Simulation summary

Within GGA-PBEsol, silicon(IV) oxide [P6$_{2}$22] is found to have a lattice constant a of 5.080 Å, a lattice constant c of 5.559 Å, a density of 2.409 g/cm³ and a mean distance to the nearest neighbour of 1.615 Å. Measurements on it find a = 5.01, c = 5.47 Å (β-quartz) and a density of 2533 kg/m³ (β-quartz, high-temperature phase).
Within GGA-PBEsol, Pb$_{4}$Sn$_{2}$Se$_{4}$TeS [Amm2] is found to have a lattice constant a of 6.095 Å, a lattice constant b of 6.096 Å, a lattice constant c of 18.27 Å, a density of 7.545 g/cm³ and a mean distance to the nearest neighbour of 2.944 Å.
Ta$_{3}$CN$_{2}$ [Amm2] was studied in r²SCAN, where its lattice constant a equals 2.927 Å, its lattice constant b equals 9.197 Å, its lattice constant c equals 5.202 Å, its density equals 13.82 g/cm³ and its mean distance to the nearest neighbour equals 2.094 Å.
RuCoNi$_{2}$Al$_{4}$ [R$\bar{3}$m] (biaxially strained by +1.6% in the (0001) plane) was studied in GGA-PBE, where its lattice constant a equals 4.187 Å, its lattice constant c equals 20.09 Å, its density equals 6.292 g/cm³, its mean distance to the nearest neighbour equals 2.484 Å, its shortest distance from Ru to its first shell of neighbours equals 2.551 Å and its longest distance from Ru to its first shell of neighbours equals 2.570 Å.
Within GGA-PBE, B2 RuAl [Pm-3m] (at 2.5 GPa) is found to have a lattice constant a of 2.991 Å, a density of 7.944 g/cm³, a mean distance to the nearest neighbour of 2.591 Å, a shortest distance from Al to its first shell of neighbours of 2.591 Å, a longest distance from Al to its first shell of neighbours of 2.591 Å and a change in volume of -1.186 %. Measurements on RuAl (Pm-3m) at ambient pressure find a = 2.992 Å (quoted from Fleischer et al.). Measurements on RuAl (CsCl type (B2), Pm-3m) at ambient pressure find a density of 7.87 g/cm³ (theoretical density).
Within GGA-PBE, Ti$_{3}$VC$_{2}$N$_{2}$ [R$\bar{3}$m] (ε_[0001] = +0.8%, uniaxial) is found to have a lattice constant a of 2.998 Å, a lattice constant c of 29.66 Å, a density of 5.322 g/cm³, a mean distance to the nearest neighbour of 2.115 Å, a shortest distance from C to its first shell of neighbours of 2.102 Å and a longest distance from C to its first shell of neighbours of 2.122 Å.
ScZnTlC$_{2}$ [P$\bar{4}$m2] was studied in GGA-PBE, where its lattice constant a equals 3.938 Å, its lattice constant c equals 5.604 Å, its density equals 6.473 g/cm³, its mean distance to the nearest neighbour equals 2.304 Å, its shortest distance from C to its first shell of neighbours equals 2.215 Å and its longest distance from C to its first shell of neighbours equals 2.215 Å.
Within GGA-PBEsol, TiSiO4 [F-43m] (at 4 GPa) is found to have a lattice constant a of 7.823 Å, a density of 1.941 g/cm³, a mean distance to the nearest neighbour of 1.638 Å, a shortest distance from Ti to its first shell of neighbours of 1.777 Å, a longest distance from Ti to its first shell of neighbours of 1.777 Å and a change in volume of -3.178 %.
Within GGA-PBE, Ga$_{3}$AlN$_{3}$As [P3m1] is found to have a lattice constant a of 3.354 Å, a lattice constant c of 11.47 Å, a density of 5.247 g/cm³ and a mean distance to the nearest neighbour of 2.035 Å.
Within GGA-PBE, ordered Si$_{0.125}$Ge$_{0.875}$ [Amm2] (ε_[010] = +2%, uniaxial) is found to have a lattice constant a of 4.051 Å, a lattice constant b of 8.271 Å, a lattice constant c of 11.36 Å, a density of 4.682 g/cm³, a mean distance to the nearest neighbour of 2.477 Å and a shortest distance from Ge to its first shell of neighbours of 2.462 Å.
Within GGA-PBE, Ga$_{2}$AlInN$_{2}$As$_{2}$ [P3m1] is found to have a lattice constant a of 3.670 Å, a lattice constant c of 12.62 Å, a density of 5.182 g/cm³ and a mean distance to the nearest neighbour of 2.176 Å.
Within GGA-PBEsol, CoNi$_{3}$Si$_{4}$ [R3] (biaxially strained by -1.5% in the (0001) plane) is found to have a lattice constant a of 6.197 Å, a lattice constant c of 7.759 Å, a density of 6.705 g/cm³, a mean distance to the nearest neighbour of 2.319 Å, a shortest distance from Ni to its first shell of neighbours of 2.317 Å and a longest distance from Ni to its first shell of neighbours of 2.767 Å.
Zr$_{2}$Mo$_{5}$CrN$_{8}$ [P2/m] was studied in r²SCAN, where its lattice constant a equals 4.987 Å, its lattice constant b equals 2.915 Å, its lattice constant c equals 11.35 Å, its density equals 8.315 g/cm³, its mean distance to the nearest neighbour equals 2.149 Å and its β of the conventional cell equals 90.19 °.
Within GGA-PBEsol, SrCaRu2O6 [Amm2] (+1.6% uniaxial strain along [001]) is found to have a lattice constant a of 7.269 Å, a lattice constant b of 3.172 Å, a lattice constant c of 9.972 Å, a density of 6.151 g/cm³, a mean distance to the nearest neighbour of 2.070 Å and a shortest distance from O to its first shell of neighbours of 1.932 Å.
Within GGA-PBE, GeBiInSe$_{4}$ [I$\bar{4}$m2] (at 2 GPa) is found to have a lattice constant a of 5.742 Å, a lattice constant c of 11.10 Å, a density of 6.464 g/cm³, a mean distance to the nearest neighbour of 2.718 Å and a mean distance from the Se site to its first shell of neighbours of 2.833 Å.
Within GGA-PBE, CdZnSSe [P3m1] is found to have a lattice constant a of 4.092 Å, a lattice constant c of 6.835 Å, a density of 4.839 g/cm³, a mean distance to the nearest neighbour of 2.487 Å, a shortest distance from Se to its first shell of neighbours of 2.477 Å and a longest distance from Se to its first shell of neighbours of 2.618 Å.
Within GGA-PBEsol, ordered Sn$_{0.25}$Si$_{0.75}$ [R3m] (biaxially strained by -1.5% in the (0001) plane) is found to have a lattice constant a of 3.974 Å, a lattice constant c of 40.01 Å, a density of 3.696 g/cm³, a mean distance to the nearest neighbour of 2.416 Å, a shortest distance from Sn to its first shell of neighbours of 2.512 Å and a longest distance from Sn to its first shell of neighbours of 2.592 Å.
ordered W$_{0.5}$Mo$_{0.5}$O$_{3}$ [P4/mmm] (at 6 GPa) was studied in r²SCAN, where its lattice constant a equals 3.764 Å, its lattice constant c equals 7.527 Å, its density equals 5.852 g/cm³, its mean distance to the nearest neighbour equals 1.881 Å, its shortest distance from W to its first shell of neighbours equals 1.882 Å and its longest distance from W to its first shell of neighbours equals 1.884 Å.
Within GGA-PBE, Hf2Ni21B6 [Fm-3m] is found to have a lattice constant a of 10.56 Å.
Within GGA-PBE, simple cubic Ge [Pm-3m] is found to have a lattice constant a of 2.711 Å, a density of 6.053 g/cm³ and a mean distance to the nearest neighbour of 2.711 Å. In experiments on Ge (cubic, Fd-3m), the density is 5.323 g/cm³ (298 K).
Within GGA-PBEsol, Al$_{2}$InGa$_{3}$Sb$_{6}$ [P31m] (biaxially strained by +2.4% in the (0001) plane) is found to have a lattice constant a of 7.746 Å, a lattice constant c of 7.128 Å, a density of 4.969 g/cm³, a mean distance to the nearest neighbour of 2.692 Å, a shortest distance from Sb to its first shell of neighbours of 2.670 Å and a longest distance from Sb to its first shell of neighbours of 2.835 Å.
Within GGA-PBEsol, PdNiSi [P$\bar{6}$2m] (ε_[0001] = +1.5%, uniaxial) is found to have a lattice constant a of 6.053 Å, a lattice constant c of 3.496 Å, a density of 8.676 g/cm³, a mean distance to the nearest neighbour of 2.347 Å, a shortest distance from Pd to its first shell of neighbours of 2.431 Å and a longest distance from Pd to its first shell of neighbours of 2.754 Å.
La$_{2}$MoN$_{2}$O$_{2}$ [P$\bar{6}$m2] (at 20 GPa) was studied in GGA-PBEsol, where its lattice constant a equals 3.366 Å, its lattice constant c equals 9.557 Å, its density equals 7.680 g/cm³, its mean distance to the nearest neighbour equals 2.139 Å, its shortest distance from La to its first shell of neighbours equals 2.291 Å and its longest distance from La to its first shell of neighbours equals 2.493 Å.
Within GGA-PBEsol, ordered Hf$_{0.125}$Ti$_{0.875}$N [P2/m] (biaxially strained by -0.5% in the (100) plane) is found to have a lattice constant a of 5.221 Å, a lattice constant b of 2.989 Å, a lattice constant c of 9.909 Å, a density of 6.821 g/cm³, a mean distance to the nearest neighbour of 2.099 Å and a shortest distance from Ti to its first shell of neighbours of 2.084 Å.
TiWO5 [Pm] was studied in GGA-PBEsol, where its lattice constant a equals 6.121 Å, its lattice constant b equals 3.709 Å, its lattice constant c equals 7.336 Å, its density equals 6.224 g/cm³, its mean distance to the nearest neighbour equals 1.860 Å and its β of the conventional cell equals 92.83 °.
GaAl3O6 [Cm] was studied in GGA-PBE, where its lattice constant a equals 12.05 Å, its lattice constant b equals 2.966 Å, its lattice constant c equals 5.731 Å, its density equals 4.125 g/cm³, its mean distance to the nearest neighbour equals 1.832 Å and its β of the conventional cell equals 104.1 °.
Within GGA-PBEsol, ordered W$_{0.75}$Mo$_{0.25}$Si$_{2}$ [P2/m] is found to have a lattice constant a of 4.516 Å, a lattice constant b of 4.525 Å, a lattice constant c of 7.833 Å, a density of 9.048 g/cm³, a mean distance to the nearest neighbour of 2.590 Å and a β of the conventional cell of 90.14 °.
Within GGA-PBEsol, ordered PtGe$_{0.25}$Si$_{0.75}$ [Pm] is found to have a lattice constant a of 5.630 Å, a lattice constant b of 3.629 Å, a lattice constant c of 5.958 Å, a density of 12.78 g/cm³, a mean distance to the nearest neighbour of 2.430 Å and a β of the conventional cell of 90.19 °.
KNbO3 [Pm-3m] was studied in GGA-PBEsol, where its lattice constant a equals 3.986 Å, its density equals 4.719 g/cm³, its mean distance to the nearest neighbour equals 2.158 Å and its shortest distance from Nb to another atom equals 1.993 Å. As measured, it has a = 4.007 Å (perovskite, single lattice constant given, cubic cell implied) and a density of 4.634 g/cm³ (cubic perovskite, calculated from crystal structure).
Within GGA-PBEsol, a sheet of H$_{2}$ZnO$_{2}$ is found to have a lattice constant a of 3.178 Å, a height between the outermost atoms of 3.982 Å, a shortest distance from Zn to its first shell of neighbours of 2.100 Å and a longest distance from Zn to its first shell of neighbours of 2.100 Å.
Hf$_{2}$ZrTiSe$_{8}$ [P$\bar{3}$m1] (biaxially strained by -1.2% in the (0001) plane) was studied in r2SCAN+D3(BJ), where its lattice constant a equals 3.666 Å, its lattice constant c equals 24.69 Å, its density equals 6.516 g/cm³, its mean distance to the nearest neighbour equals 2.633 Å, its shortest distance from Ti to its first shell of neighbours equals 2.576 Å and its longest distance from Ti to its first shell of neighbours equals 2.576 Å.
Within PBE+U, Cs$_{4}$CrSbO$_{5}$ [Cm] is found to have a lattice constant a of 11.18 Å, a lattice constant b of 6.972 Å, a lattice constant c of 8.398 Å and a β of the conventional cell of 101.0 °.